Computed values

DFT-PBE predicts that an indium atom occupying a germanium lattice site in cubic magnesium germanide (1 in 16) (remark: doubtful: the cell isn't fully relaxed) has an energy of substitution of 0.97 eV. SCAN gives In3As2Sb [I-4m2] a calculated E_gap of 0.00 eV. DFT-PBE gives a lithium atom occupying a gold lattice site in LaAu2Si2 [I4/mmm, #139] (1 in 10) a density of states N(E) averaged over approximately EF ± 0.4 eV of 0.284 states/eV per atom. DFT (LDA) gives the (100) facet of TaNbAsP [Imm2, #44] (10.2 Å film) a work function of 4.93 eV. DFT-PBE predicts that Y3BiO4SeS [Amm2, #38] has an average electron effective mass of 0.97 m₀. DFT-PBEsol predicts that ordered Ta0.5Nb0.5N [P-6m2, #187] has a density of states N(E) averaged over approximately EF ± 0.2 eV of 0.189 states/eV per atom, a mean magnitude of the group velocity on the Fermi surface of 4.621 10⁵ m/s, a GH of 221.9 GPa, an isotropic Young's modulus in the Voigt–Reuss–Hill (VRH) scheme of 550.8 GPa, a c11 of 652.7 GPa and a c12 of 230.1 GPa. PBEsol+U gives Ge2ZrTiO8 [C222, #21] a volume per atom of 11.8 Å³/atom. PET-OMat-S+D3(BJ) (machine-learned potential) predicts that Na4Ni2AlGaF14 [C2/m, #12] (remark: not the ground state) has a bulk elastic modulus of 68 GPa. HSE06@PBE gives a free-standing 2D crystal of SnSi3S4Se4 (remark: doubtful) an IP of 6.46 eV. PBE+D3 predicts that the (11-20) surface of GaAlAs2 [P3m1] (6.0 Å film) (remark: doubtful: it includes the strain energy of another functional's geometry) has a specific surface energy of 0.81 J m-2. SevenNet-l3i5+D3(BJ) (machine-learned potential) gives BiSb3Se2Te4 [Cm, #8] a volume per atom of 30.1 Å³/atom. DFT-PBE gives neutral tellurium on the bismuth site in a sheet of SnBiSbTe4 (28-atom cell) (remark: doubtful: the moment doesn't fit the electron count, so bands are partly filled on this k-mesh) a calculated energy gap between occupied and unoccupied states of 0.000 eV. DFT-PBE gives monoclinic wolframite scandium niobate a calculated E_gap of 3.56 eV. In the lab, it shows a band gap of 4.8 eV (monoclinic wolframite-type, powder, UV-vis diffuse reflectance). DFT-HSE06 gives the (110) facet of ordered Ba0.5Sr0.5Si2 [C2221, #20] (20.0 Å film) a calculated lowest direct band-gap energy E_dir of 0.398 eV. DFT-r2SCAN predicts that the (10-10) surface of wurtzite SiGe [P63mc] (16.9 Å film, hydrogen-capped) has a conduction band minimum below the vacuum level of 3.58 eV. DFT-PBE gives the (11-20) facet of LaAuO2 [R-3m, #166] (3.9 Å film) a conduction band minimum below the vacuum level of 2.02 eV.